First-principles data

Q: What does HSE06@PBE give for CdMgS2 in R3m (+1% biaxial strain in the (0001) plane)?
A: The theoretical band gap is 2.74 eV.

Q: What does LDA (VWN) give for CdZnSeS in Pmm2, no. 25 ((001) plane strained biaxially by -3%)?
A: The theoretical band gap is 0.57 eV.
When Cd0.5Zn0.5S0.5Se0.5 (wurtzite, P63mc) is measured, the band gap is 2.45 eV (film, 300 K, optical transmission).

Q: What does r²SCAN+D3(BJ) give for ordered ZrSe₁.₅Te₀.₅ in P3m1, no. 156 (remark: doubtful: the gap is so narrow that the bands may be crossed or inverted)?
A: The theoretical band gap is 0.09 eV.

Task: estimate the HSE06@PBE result for BiNbO4 in Cmmm.
Answer: theoretical band gap 2.72 eV
In experiments on BiNbO4 (phase not stated), the band gap is 2.6 eV.

Q: What does PBE+D3(BJ) give for an ultrathin sheet of Sn₃GeSSe₇ (in-plane εxx = εyy = +1%)?
A: The theoretical band gap is 0.57 eV.

Q: What does r2SCAN give for Sr₂TiNbO₆ in P4/mmm, no. 123 (uniaxial [001] strain of -0.8%)?
A: The theoretical band gap is 0.00 eV.

Q: What does HSEsol give for a sheet of SnGeS4?
A: The theoretical band gap is 1.74 eV.

Q: What does HSE06@PBE give for InB7N8 in Amm2?
A: The theoretical band gap is 1.76 eV.

Q: What does rev-vdW-DF2 give for ScInGaAlO6 in R3 (+3% biaxial strain in the (0001) plane)?
A: The theoretical band gap is 2.73 eV.

Q: What does HSE06@PBE give for zinc-blende BP in F-43m (-4.5% uniaxial strain along [111])?
A: The theoretical band gap is 1.41 eV.
In experiments on unstrained BP (F-43m), the band gap is 2.0 eV (298 K).

Q: What does SCAN give for Zn2Ge2AsP3 in C2 (at 3 GPa)?
A: The theoretical band gap is 1.31 eV.

Task: estimate the rev-vdW-DF2 result for Pt₃NiAl₄ in R3, no. 146 ((0001) plane strained biaxially by -0.5%).
Answer: theoretical band gap 0.00 eV

Q: What does PW91 give for SnSi2O6 in C222?
A: The theoretical band gap is 3.16 eV.

Q: What does HSE06@PBE give for K₂TaNbO₆ in P4/mmm, no. 123 ((110) plane strained biaxially by +0.5%)?
A: The theoretical band gap is 3.47 eV.
When unstrained KTa0.5Nb0.5O3 (alloy) is measured, the band gap is 3.6 eV.

Q: What does HSE06@PBE give for In₂GaAlN₄ in Cm, no. 8 (uniaxial [100] strain of +2.25%)?
A: The theoretical band gap is 1.65 eV.

Task: estimate the GW (G₀W₀@PBEsol) result for β-NaS ((0001) plane strained biaxially by +1%).
Answer: theoretical band gap 2.87 eV